According to HSE06@PBE, cubic ordered Ga$_{0.25}$Al$_{0.75}$N (P$\bar{4}$3m) (-3% (001) biaxial strain) has a computed bandgap of 4.5 eV. Experimentally, Ga0.25Al0.75N (alloy, P63mc) has a band gap of 5.2 eV (film, doped, 295 K, photoluminescence).
According to PBE, Ta2TiC3 (Immm) (-1.5% biaxial strain in the (010) plane) has a computed bandgap of 0.0 eV.
According to PBE0, monoclinic YInAlN$_3$ (P2$_1$) (shear strain of +3.6% between the [100] and [010] directions) has a computed bandgap of 3.9 eV.
According to TPSS, Ti2HfCN2 (P3m1) (-1% biaxial strain in the (0001) plane) has a computed bandgap of 0.0 eV.